Calculated properties

cubic Li₃TeH (Pm3̄m) | DFT-r2SCAN | mean atomic volume: 14.8 Å³/atom
rhombohedral Nb-Ag-Co-Ni compound NbAgCo₃Ni (R3m) | DFT-r2SCAN (remark: doubtful) | mean atomic volume: 12.8 Å³/atom
orthorhombic hafnium zirconium molybdenum carbide Hf₂ZrMoC₄ (Pmmm) | BEEF-vdW | mean atomic volume: 12.1 Å³/atom
triclinic GaAsSSe₃ (P1) | DFT-r2SCAN | mean atomic volume: 27.1 Å³/atom
Al2NP (P3m1) | DFT-r2SCAN | mean atomic volume: 14.9 Å³/atom
half-Heusler TiIrSb, under uniaxial strain of -1.2% in the [110] direction | DFT-PBEsol | mean atomic volume: 18.9 Å³/atom
tetragonal silver bismuth sulfide Ag₃BiS₄ (I4̄2m) | PET-OMAD-S (machine-learned potential) | mean atomic volume: 24.0 Å³/atom
A15 Mo₃Pt | DFT-r2SCAN | mean atomic volume: 15.5 Å³/atom; vs observed: volume 15.50 Å³/atom (diffraction)
monoclinic ordered Al₀.₂₅Ga₀.₇₅N (Cm) | DFT-PBEsol | mean atomic volume: 11.1 Å³/atom
D019 Ti₃Ga | DFT-r2SCAN | mean atomic volume: 16.2 Å³/atom; vs observed: volume 16.54 Å³/atom (diffraction)
tetragonal Fr₂CsBiH₂F₄ (I4/mmm) | r²SCANh | mean atomic volume: 25.8 Å³/atom
antifluorite dilithium oxide, (110) biaxial strain, ε = +1.6% | DFT-PBEsol | mean atomic volume: 8.2 Å³/atom; vs observed: unstrained Li2O (Fm-3m): volume 8.23 Å³/atom (diffraction)
orthorhombic V-Pt compound V₅Pt (Cmmm) | DFT-PBEsol | mean atomic volume: 13.2 Å³/atom
tetragonal LiSbTe₂ (P4mm) | BEEF-vdW | mean atomic volume: 30.6 Å³/atom
hexagonal W-Rh compound WRh₃ (P6₃/mmc) | DFT-PBEsol | mean atomic volume: 13.9 Å³/atom; vs observed: volume 14.00 Å³/atom (diffraction)
monoclinic ScSeF (C2/m), (001) biaxial strain, ε = +1.5% | r²SCAN+D3(BJ) | mean atomic volume: 18.0 Å³/atom
tetragonal B₂NP (P4̄m2) | DFT (LDA) | mean atomic volume: 8.3 Å³/atom
magnesium aluminium oxide spinel | rigid-ion Morse (force field) | mean atomic volume: 9.4 Å³/atom; vs observed: volume 9.42 Å³/atom (diffraction)
TiCo2Al2 (I4/mmm), at 6 GPa | DFT-HSE06 (remark: doubtful: it relaxed to a cell whose proportions differ from the given one's by over 8%) | mean atomic volume: 13.3 Å³/atom
rhombohedral indium telluride In₃Te₄ (R3̄m), under uniaxial strain of -0.75% in the [11̄00] direction | r²SCAN+D3(BJ) | mean atomic volume: 30.9 Å³/atom
Nb3WC2N2 (Pmm2) | PET-OMat-S (machine-learned potential) | mean atomic volume: 11.1 Å³/atom
hexagonal BaBr2 (P-62m), +1.5% uniaxial strain along [1-100] | PET-OMat-S+D3(BJ) (machine-learned potential) | mean atomic volume: 34.0 Å³/atom; vs observed: unstrained BaBr2 (Pnma): volume 33.90 Å³/atom (diffraction)
tetragonal ordered CuIn₀.₅Ga₀.₅Se₂ (I4̄2m) | r²SCAN+D3(BJ)-ATM | mean atomic volume: 22.8 Å³/atom
orthorhombic Mg-Hf-Zn-Ga compound MgHfZnGa (Pmmm) | r²SCAN+SOC | mean atomic volume: 17.3 Å³/atom
Ti2AlN (P63/mmc) | r²SCAN+D3(BJ) | mean atomic volume: 12.9 Å³/atom
tetragonal Ta-Ru-Al compound Ta₂Ru₃Al (P4/mmm) | mBEEF | mean atomic volume: 14.6 Å³/atom
cubic Mg-La-Cu compound MgLaCu₂ (Fm3̄m), (111) biaxial strain, ε = +1.2% | optB88-vdW | mean atomic volume: 19.8 Å³/atom
D022 niobium trialuminide (I4/mmm) | revTPSS | mean atomic volume: 15.7 Å³/atom
Ti2V3Pd (R-3m) | DFT-HSE06 | mean atomic volume: 14.7 Å³/atom
tetragonal Fr₂MnI₂Cl₄ (I4/mmm), (001) biaxial strain, ε = -0.5% | r²SCAN+rVV10 | mean atomic volume: 32.7 Å³/atom
orthorhombic ordered Hf₀.₅Ti₀.₅C (Pmmn) | PET-OMAD-S (machine-learned potential) | mean atomic volume: 11.1 Å³/atom
cubic Er-Mn-Co compound ErMnCo₄ (F4̄3m) | DFT-HSE06 | mean atomic volume: 14.5 Å³/atom